Simulation summary

compound, space group, theory, result, experiment
YFe2CmO6, Pmc21, HSE06, largest absolute local magnetic moment on Cm (within atomic spheres) 6.39 Bohr magnetons; size of the largest magnetic moment inside any iron atomic sphere 3.98 Bohr magnetons, -
Cu2NiV3(PO4)6, P1, HSE06, size of the largest magnetic moment inside any nickel atomic sphere 1.73 Bohr magnetons; size of the largest magnetic moment inside any copper atomic sphere 0.82 Bohr magnetons; size of the largest magnetic moment inside any vanadium atomic sphere 0.80 Bohr magnetons, -
ordered Rb1.5Na0.5OsO4, P-3m1, HSE06, size of the largest magnetic moment inside any osmium atomic sphere 0.69 Bohr magnetons; size of the largest magnetic moment inside any oxygen atomic sphere 0.18 Bohr magnetons, -
Fe3Nb(PO4)6, R3, HSE06, size of the largest magnetic moment inside any iron atomic sphere 4.10 Bohr magnetons; size of the largest magnetic moment inside any oxygen atomic sphere 0.29 Bohr magnetons, -
Na2MoF5, C2/c, HSE06, size of the largest magnetic moment inside any molybdenum atomic sphere 1.72 Bohr magnetons, -
Cs2PaCl2F4, C2/m, HSE06, size of the largest magnetic moment inside any protactinium atomic sphere 0.78 Bohr magnetons, -
YMnGaO5, Pbam, HSE06, size of the largest magnetic moment inside any manganese atomic sphere 2.62 Bohr magnetons, -
SrMnO3, C2/c, HSE06, size of the largest magnetic moment inside any manganese atomic sphere 2.56 Bohr magnetons, "SrMnO3 (Pm-3m): ordered moment 2.6 μB (for Mn, 77 K, neutron diffraction)"
Mg2VBr6, C2/m, HSE06, size of the largest magnetic moment inside any vanadium atomic sphere 2.58 Bohr magnetons, -
Pb4VSb3O13, Cm, HSE06, size of the largest magnetic moment inside any vanadium atomic sphere 1.55 Bohr magnetons, -
Mg30NiFeO32, P4/mmm, HSE06, size of the largest magnetic moment inside any iron atomic sphere 3.45 Bohr magnetons; size of the largest magnetic moment inside any nickel atomic sphere 1.71 Bohr magnetons, -
CaCdFeF6, P42nm, HSE06, size of the largest magnetic moment inside any iron atomic sphere 3.49 Bohr magnetons, -
CdV2O(PO4)2, Pnma, HSE06, size of the largest magnetic moment inside any vanadium atomic sphere 1.57 Bohr magnetons, -
Ag2FeF6, P42/mnm, HSE06, size of the largest magnetic moment inside any iron atomic sphere 4.06 Bohr magnetons; size of the largest magnetic moment inside any silver atomic sphere 0.33 Bohr magnetons, -
Na2MoF6, P42/mnm, HSE06, size of the largest magnetic moment inside any molybdenum atomic sphere 1.10 Bohr magnetons, -
GeNb3(PO4)6, R3, HSE06, size of the largest magnetic moment inside any niobium atomic sphere 0.44 Bohr magnetons, -
C10H15ClCuN2O2S, P-1, HSE06, size of the largest magnetic moment inside any copper atomic sphere 0.65 Bohr magnetons, -
Rb2ReO4, C2/m, HSE06, size of the largest magnetic moment inside any rhenium atomic sphere 0.30 Bohr magnetons, -
AgSbAsO6, C2/c, HSE06, size of the largest magnetic moment inside any silver atomic sphere 0.56 Bohr magnetons, -
Na2CeScCl8, P2/m, HSE06, size of the largest magnetic moment inside any cerium atomic sphere 0.98 Bohr magnetons, -
CuFeCl5, P-1, HSE06, size of the largest magnetic moment inside any iron atomic sphere 3.90 Bohr magnetons; size of the largest magnetic moment inside any copper atomic sphere 0.65 Bohr magnetons; size of the largest magnetic moment inside any chlorine atomic sphere 0.17 Bohr magnetons, -
Cu2NiF6, C2/m, HSE06, size of the largest magnetic moment inside any nickel atomic sphere 1.76 Bohr magnetons; size of the largest magnetic moment inside any copper atomic sphere 0.82 Bohr magnetons, -
RaPdCl5, Immm, HSE06, size of the largest magnetic moment inside any palladium atomic sphere 0.44 Bohr magnetons, -
NaAg4F7, P1, HSE06, size of the largest magnetic moment inside any silver atomic sphere 0.58 Bohr magnetons; size of the largest magnetic moment inside any fluorine atomic sphere 0.10 Bohr magnetons, -